Simulation summary

Q: What does PBE give for TlGaBi2 intermetallic (space group No. 123) (-1.6% strain applied along the [100] axis)?
A: The V/N is 29.6 Å³ per atom.

Q: What does PBEsol give for VB (vanadium boride) (space group No. 225)?
A: The V/N is 9.6 Å³ per atom.
Experiment gives VB (Cmcm) a volume of 9.43 Å³/atom (diffraction).

Task: estimate the PBE result for Mn2CuCoGe2 (manganese copper cobalt germanide) (space group No. 187) (+1.6% strain applied along the [1-100] axis).
Answer: V/N 12.9 Å³ per atom

Q: What does vdW-DF-cx give for S4 Se4 Sn1 W3 (space group No. 25)?
A: The V/N is 20.9 Å³ per atom.

Task: estimate the PBE result for Li2Co3NbO8 (lithium cobalt niobium oxide) (space group No. 166).
Answer: V/N 9.9 Å³ per atom

Task: estimate the PBEsol+D3(BJ) result for ZnO (zinc oxide) (space group No. 216).
Answer: V/N 11.6 Å³ per atom
As measured, ZnO (P63mc) has a volume of 11.80 Å³/atom (diffraction).

Q: What does PBEsol give for VWSi4 (vanadium tungsten silicide) (space group No. 12) (+3% strain applied along the [010] axis)?
A: The V/N is 13.1 Å³ per atom.

Task: estimate the PET-OMat-S (machine-learned potential) result for CuCoNi2Al4 intermetallic (space group No. 47) (-2% strain applied along the [010] axis).
Answer: V/N 12.2 Å³ per atom